wurtzite SiGe (+0.8% (10-10) biaxial strain) was studied in PBE0, where its calculated band gap equals 1.59 eV. As measured, Si0.5Ge0.5 (alloy, amorphous) has an optical gap of 1.43 eV (film, hydrogenated a-Si,Ge:H, about 50 at.% Ge, magnetron sputtered, Tauc plot).
MoAsF in R3m was studied in GW (G0W0 from PBE), where its calculated smallest direct gap equals 1.891 eV.
Within SCAN, Ta2BaLi2O7 in I4/mmm (uniaxial [110] strain of -1.5%) is found to have a calculated smallest direct gap of 2.909 eV.
Ge2SiC in P-4m2 (+1% (100) biaxial strain) was studied in optB86b-vdW, where its density of states within about 0.2 eV of the Fermi level equals 0.070 states/eV per atom, its energy relative to the unstrained cell equals 2.310 meV/atom and its mean in-plane stress, positive in tension equals 2.271 GPa.
Within HSE06@PBE, ZrSrO3 in Pm-3m (at the lattice parameters of BaZrO3) is found to have a calculated smallest direct gap of 5.479 eV.
Within PBE, cubic K2TeBr6 in Fm-3m is found to have a volume of 36.5 Å³ per atom. When it is measured, the volume is 34.47 Å³/atom (diffraction).
Within LAK, Ge2SbScO5 in P3m1 (remark: doubtful: it includes the strain energy of another functional's geometry) is found to have a formation energy of -1.65 eV per atom.
Within LAK, calcite-type CoCO3 is found to have a largest spin moment on one atom of 2.723 μB.
Within PBEsol, InGaAlP3 in Imm2 is found to have a volume of 21.9 Å³ per atom.
Within PBE, VAl2Sn3 in C2221 is found to have a lattice constant a of 4.963 Å, a lattice constant b of 12.60 Å and a lattice constant c of 8.458 Å.
Within PET-OMat-S (machine-learned potential), NbTaC2 in R-3m (under 1.5 GPa pressure) (remark: without LO-TO splitting) is found to have a highest zone-center phonon of 657 cm⁻¹.
Within MACE-MPA-0 (machine-learned potential), TiZrHfN3 in P3m1 is found to have a volume of 11.2 Å³ per atom.